Computed values

Crystal; Space group; Case; Functional; Remark; Highest phonon wavenumber at q = 0 (without LO–TO splitting) [cm^-1]; measured
K2TeCl4; I4/mmm; -; vdW-DF2; without LO-TO splitting; 233; -
AlZrTa; Cmme; -; GGA-PBEsol; without LO-TO splitting; 317; -
SiGe; Amm2; -; GFN1-xTB (tight binding); without LO-TO splitting; 430; Si0.5Ge0.5 (diamond-type random alloy, Fd-3m): highest zone-centre phonon = 490 cm⁻¹ (film, 300 K, Raman scattering)
In3AlN4; Pm; -; r²SCAN; without LO-TO splitting; 675; -
BeCdSeTe; I212121; -; PET-OMAD-S (machine-learned potential); without LO-TO splitting; 470; -
γ-Ge3N4; Fd-3m; at 5 GPa; r²SCAN; without LO-TO splitting; 880; Ge3N4 (Fd-3m) at ambient pressure: highest zone-centre phonon = 854 cm⁻¹ (polycrystal, Raman)
Cu5Si (pentacopper silicide); R32; -; MACE-MPA-0 (machine-learned potential); without LO-TO splitting; 273; -
MgBe2Zn2Se5; R3m; -; PET-OMAD-S (machine-learned potential); without LO-TO splitting; 540; -
Zn5S4Te; R3m; -; Stillinger-Weber (force field); without LO-TO splitting; 453; -
caesium silver indium chloride double perovskite; Fm-3m; lattice fixed to that of Cs2AgBiCl6; GGA-PBEsol; without LO-TO splitting; 242; unstrained Cs2AgInCl6 (Fm-3m): highest zone-centre phonon = 298 cm⁻¹ (powder, Raman spectroscopy)
Pt2Te; P63/mmc; ε_[1-100] = +3%, uniaxial; r²SCAN; without LO-TO splitting; 162; -
TiAu2Ga; Fm-3m; -; GGA-PBEsol; without LO-TO splitting; 163; -
Cd2Sn2As2BiSb; C2; -; GGA-PBEsol; without LO-TO splitting; 200; -
YNi2Si2; I4/mmm; -2% biaxial strain in the (110) plane; PET-OMAD-S (machine-learned potential); without LO-TO splitting; 438; -
Li3ClI2; Imm2; biaxially strained by -0.75% in the (001) plane; GGA-PBEsol; without LO-TO splitting; 364; -
Heusler ZrAu2In; Fm-3m; -; HSE; without LO-TO splitting; 138; -
Si4GeSn3; P-43m; -; r²SCAN; without LO-TO splitting; 366; -
MgCuInSn; P3m1; -; HSE; without LO-TO splitting; 215; -
SbNO; Cc; +0.5% biaxial strain in the (001) plane; GGA-PBEsol; without LO-TO splitting; 843; -
ZrSiC2; P3m1; at 7.5 GPa; GGA-PBEsol; without LO-TO splitting; 802; -
quartz-type germanium(IV) oxide; -; biaxially strained by +3% in the (0001) plane; r²SCAN+D3(BJ); without LO-TO splitting; 948; unstrained GeO2 (P3121): highest zone-centre phonon = 960 cm⁻¹ (Raman)
Cs4AuCuAs2; C2/m; +0.75% uniaxial strain along [100]; r²SCAN; without LO-TO splitting; 262; -
In5As4Sb; I-4m2; -; SOGGA; without LO-TO splitting; 219; -
SrAlGaB2O7; R3; biaxially strained by -3% in the (0001) plane; MACE-MPA-0 (machine-learned potential); without LO-TO splitting; 1273; -
Hf3S4Te2; P3m1; -; rVV10; without LO-TO splitting; 302; -
zircon gadolinium orthovanadate; -; -; r²SCAN; without LO-TO splitting; 905; highest zone-centre phonon = 884 cm⁻¹ (Raman)
Bi2S2Te; I4/mmm; -; HISS; without LO-TO splitting; 306; -
Mg2CdZnO4; P-4m2; ε_[001] = +0.5%, uniaxial; r²SCAN; without LO-TO splitting; 630; -
K2NaBi; P63/mmc; biaxially strained by -2% in the (0001) plane; GGA-PBEsol; without LO-TO splitting; 159; -
alpha-B; R-3m; +2.25% uniaxial strain along [11-20]; r²SCAN; without LO-TO splitting; 1181; -
cubic cadmium(II) selenide; F-43m; ε_[110] = -3%, uniaxial; r²SCAN; without LO-TO splitting; 169; unstrained CdSe (zincblende, F-43m): zone-centre TO phonon = 169 cm⁻¹ (300 K)
InSn; P4/mmm; at 3 GPa; MACE-MPA-0 (machine-learned potential); "doubtful: it relaxed to a cell whose proportions differ from the given one's by over 8%; without LO-TO splitting"; 120; -